tetragonal KTaO$_{2}$S [P4/mmm, No. 123] by GW (G0W0@PBE) → calculated electronic band gap 1.6 eV
LaScO3 [P3m1] by DFT-PBEsol → calculated electronic band gap 3.5 eV; vs experimental value: LaScO3 (Pnma): band gap = 6.0 eV (onset of optical conductivity)
hexagonal ordered Nb$_{0.5}$Ta$_{0.5}$MoS$_{4}$ [P-6m2, No. 187] by LDA (VWN) → calculated electronic band gap 0.0 eV
monoclinic ordered Sn$_{0.125}$Ge$_{0.875}$Se$_{0.625}$Te$_{0.375}$ [Pm, No. 6], +3% biaxial strain parallel to (001) by rev-vdW-DF2 → calculated electronic band gap 0.6 eV
WNb₂ReS₈ [#25], biaxial ε_∥ = -1%, (001) plane by rev-vdW-DF2 → calculated electronic band gap 0.0 eV
orthorhombic Ba$_{2}$SnTiO$_{6}$ [Amm2, No. 38], [001] axis strained uniaxially by +0.5% by DFT-PBEsol → calculated electronic band gap 2.3 eV
hexagonal AgYO$_{2}$ [P6$_{3}$/mmc, No. 194], (11-20) in-plane biaxial strain of -1.5%, no out-of-plane cell relaxation by HSE06@PBE → calculated electronic band gap 4.1 eV
cubic perovskite cesium cadmium fluoride [Pm-3m, No. 221], +2% biaxial strain parallel to (001) by HSE06@PBE → calculated electronic band gap 5.1 eV
rhombohedral ordered LiTa$_{0.5}$Nb$_{0.5}$Se$_{3}$ [R3, No. 146] by PBEsol0 → calculated electronic band gap 1.4 eV
orthorhombic ordered Cd$_{0.5}$Zn$_{0.5}$S$_{0.5}$Se$_{0.5}$ [Pmm2, No. 25], +2.25% biaxial strain parallel to (100) by PBE+D3 → calculated electronic band gap 0.8 eV; vs experimental value: Cd0.5Zn0.5S0.5Se0.5 (wurtzite, P63mc): band gap = 2.45 eV (film, 300 K, optical transmission)
monoclinic SnGe$_{5}$ [C2/m, No. 12] by DFT (LDA) → calculated electronic band gap 0.0 eV
hexagonal NbPBr [P-6m2, No. 187], -1.5% biaxial strain parallel to (0001) by rev-vdW-DF2 → calculated electronic band gap 0.0 eV